triclinic ordered Hf0.5Zr0.5WN2O2 (space group P1) | PBEsol | theoretical band gap: 0.88 eV
hexagonal silicon carbide (space group P-6m2), 2D sheet, 2 layers | LDA | theoretical band gap: 1.96 eV [experiment: bulk SiC (phase not stated): band gap = 3.2 eV]
Cd3ZnSe4 (space group Pc) | PBE+D3(BJ) | theoretical band gap: 0.70 eV
monoclinic ordered Cd0.5Zn0.5ClBr (space group Cm) | SCAN | theoretical band gap: 3.68 eV
orthorhombic TiNbO4 (space group Cmmm) | PBE | theoretical band gap: 0.00 eV
Ga2AlAs3 (space group Imm2) | PBE | theoretical band gap: 0.67 eV
β-gallium selenide, 2D sheet, 2 layers | HSE06 | theoretical band gap: 2.37 eV [experiment: GaSe (P63/mmc): optical gap = 3.3 eV (nanostructure, 1 layer, cathodoluminescence)]
Bi2Sb2SeTe5 (space group Pm), sheet, 2 layers | HSE06@PBE | theoretical band gap: 0.73 eV
tetragonal ordered InSb0.5As0.5 (100) surface (space group P-4m2), 15.9 Å film | PBE | theoretical band gap: 0.22 eV [experiment: InSb0.5As0.5 (alloy, zinc blende, F-43m): band gap = 0.11 eV (film, 5 K, magneto-infrared transmission)]
Zr2NbN3 (space group Immm), (010) surface, 6.8 Å film | PBE | theoretical band gap: 0.00 eV
AlGaTeSe (space group P3m1) | PBE+D4 | theoretical band gap: 0.51 eV
tetragonal lithium thiophosphate (space group I-42m) | r2SCAN | theoretical band gap: 3.27 eV
2H-aluminum nitride | HSE06@PBE | theoretical band gap: 5.36 eV [experiment: band gap = 6.23 eV (300 K)]
CsRbPtCl6 (space group F-43m), (110) surface, 7.4 Å film | HSE06@PBE | theoretical band gap: 3.58 eV
tetragonal tin disulfide (110) surface (space group I-42d), 7.6 Å film | RPBE+D3 | theoretical band gap: 1.45 eV [experiment: SnS2 (P-3m1): band gap = 2.21 eV (single crystal, grown by chemical vapor transport)]
monoclinic ordered In0.6Al0.2Ga0.2P (010) surface (space group Cm), 6.0 Å film | HSE06@PBE | theoretical band gap: 1.17 eV